Simulation summary

With LDA, we obtain for La2TaNbO8 (C2) (remark: doubtful: it includes the strain energy of another functional's geometry) a formation energy from the elements of -3.6 eV atom⁻¹.
With rev-vdW-DF2, we obtain for monoclinic VTiHfSe₆ (Cm) a formation energy from the elements of -1.0 eV atom⁻¹.
Calculations on orthorhombic Sn₂Te (Cmcm) with rVV10 yield an average volume per atom of 38 Å^3/atom.
Calculations on orthorhombic TaKO₃ (Cmmm) with r²SCAN yield an average volume per atom of 13 Å^3/atom. In experiments on TaKO3 (Pm-3m), the volume is 12.69 Å³/atom (298 K, diffraction).
Calculations on orthorhombic In₂Se (Fmm2) (P = 1.5 GPa) with r²SCAN yield an average volume per atom of 26 Å^3/atom.
Calculations on orthorhombic InNb₆Ti (Amm2) (P = 1.5 GPa) with PBEsol yield an average volume per atom of 18 Å^3/atom.
With evGW0@r²SCAN, we obtain for trigonal Al₃Ga₅Te₃Se₅ (P3m1) (P = 1 GPa) a calculated min. direct gap of 1.817 eV.
Calculations on tetragonal WCs₂Br₄I₂ (I4/mmm) with vdW-DF-C09 (remark: doubtful: it includes the strain energy of another functional's geometry) yield a formation energy from the elements of -1.4 eV atom⁻¹.
Calculations on tetragonal Al₈PtIrFe₆ (I4/mmm) with vdW-DF-C09 yield an electronic DOS in a window of about ±0.4 eV centered on the Fermi energy of 0.838 states/eV per atom, a spin polarization near E_F of -47.09 % and a largest atomic spin magnetic moment of 0.733 Bohr magnetons.
With HSE06, we obtain for orthorhombic TiCu₂MgTe₄ (Amm2) (remark: doubtful: it includes the strain energy of another functional's geometry) an energy relative to the ordered I4̄2m structure of 61.20 meV atom⁻¹.
Calculations on tetragonal SiSn (I4̄) (under biaxial strain of +0.8% in the (001) plane) with GFN1-xTB (tight binding) yield an average volume per atom of 27 Å^3/atom.
Calculations on a 2D form of SnS₂ (+3% in-plane biaxial strain) with PBEsol+D3(BJ) yield an ionization potential (IP) of 6.9 eV.